With r2SCAN+U, we obtain for thortveitite-type Cr$_{2}$P$_{2}$O$_{7}$ a hydrostatic pressure coefficient of the energy gap of -78.0 meV/GPa, a calculated derivative of the band gap with respect to ln V of 6.05 eV, a calculated a$_{V}$ (lowest direct gap) of 5.53 eV, a d ln M/d ln V of 0.08 and a bulk modulus of 77.6 GPa.
Calculations on Y$_{3}$AgGa$_{12}$ in No. 123 with r2SCAN meta-GGA yield a hyperbolic bandwidth of 0.00 eV and an average interband contribution to Im(ε) in the 800–2500 nm range of 63.
With r2SCAN meta-GGA, we obtain for Sr$_{2}$Pt$_{4}$Sn$_{3}$As in No. 115 a real part of the dielectric function at 633 nm of -8.1 and an imaginary part of the dielectric function at 633 nm of 13.
With r2SCAN meta-GGA, we obtain for Sc2FeRh in P4/mmm a principal EFG component V$_{zz}$ at the Rh site of 1.39 ×10²¹ V/m² and an asymmetry parameter η of the Rh EFG tensor of 0.00.
Calculations on orthorhombic KMnF$_{3}$ in No. 62 with HSE06 hybrid DFT yield a magnitude of the largest Mn magnetic moment within atomic spheres of 4.26 Bohr magnetons. In experiments on KMnF3 (Pnma), the ordered moment is 4.8 μB (for Mn, 10 K, neutron powder diffraction).
With r2SCAN meta-GGA, we obtain for Ca2Zn3GaAl4 in P-4m2 an unscreened Drude plasma energy of 5.30 eV, a lowest bare plasma energy over all polarisations of 4.02 eV, a position of the lowest plasmon resonance of 13.13 eV, a solar absorptance at zero transmittance of 40 %, a T$_{lum}$ (film thickness 10 nm) of 17 % and a hyperbolic bandwidth of 0.00 eV.
With r2SCAN meta-GGA, we obtain for KCo$_{2}$Cr$_{3}$S$_{8}$ in No. 12 a magnetic moment per atom of 0.00 Bohr magnetons per atom.
With r2SCAN meta-GGA, we obtain for Lu$_{2}$Ti$_{2}$O$_{5}$Se$_{2}$ in No. 139 a compression modulus of 64 GPa.
Calculations on Y3AgIn2 in P4/mmm with r2SCAN meta-GGA yield a nearest-neighbour Y–Ag distance of 3.13 Å and a nearest-neighbour Y–In distance of 3.26 Å.
With r2SCAN meta-GGA, we obtain for EuC$_{2}$O$_{2}$N$_{2}$ in No. 161 a depth of the other spin channel's band edge below the valence band maximum of 3.91 eV and an energy of the other spin channel's band edge above the conduction band minimum of 0.13 eV.
Calculations on Li$_{2}$MnSiO$_{4}$ in No. 31 with r2SCAN+U yield a principal EFG component V$_{zz}$ at the Li site of -0.032 ×10²¹ V/m², an asymmetry parameter η of the Li EFG tensor of 0.50, an absolute value of the nuclear quadrupole coupling constant of lithium of 0.031 MHz, a highest nuclear quadrupole resonance frequency of lithium of 0.016 MHz, a principal EFG component V$_{zz}$ at the Mn site of -3.42 ×10²¹ V/m² and an asymmetry parameter η of the Mn EFG tensor of 0.51.
Calculations on Pr$_{5}$Ta$_{2}$O$_{12}$ in No. 12 with r2SCAN meta-GGA yield a net moment of the non-4f electrons of 0.00 μB per formula unit.
Calculations on AgPdCl$_{6}$ in No. 15 with r2SCAN+rVV10 yield a magnetic moment per atom of 0.00 Bohr magnetons per atom.
With r2SCAN meta-GGA, we obtain for ScRhPdBi in No. 216 an absorptive part of the interband relative permittivity at 0.5 eV of 32, an absorptive part of the interband relative permittivity at 0.75 eV of 14, an absorptive part of the interband relative permittivity at 1 eV of 8.9, an absorptive part of the interband relative permittivity at 1.25 eV of 15, an absorptive part of the interband relative permittivity at 1.5 eV of 26 and an absorptive part of the interband relative permittivity at 2 eV of 12.
With r2SCAN meta-GGA, we obtain for Ti$_{4}$NiSi in No. 124 a Bader partial charge averaged over Ti sites of 0.84 e, a Bader partial charge averaged over Ni sites of -1.64 e and a Bader partial charge averaged over Si sites of -1.72 e.
With r2SCAN with spin–orbit coupling, we obtain for Cs3Bi2F9 in P321 a valence-band spin splitting of 0.00 meV, a valence-band spin-splitting strength α$_{v}$ of 0.06 eV Å, a conduction-band spin splitting of 27 meV and a conduction-band spin-splitting coefficient α of 0.22 eV Å.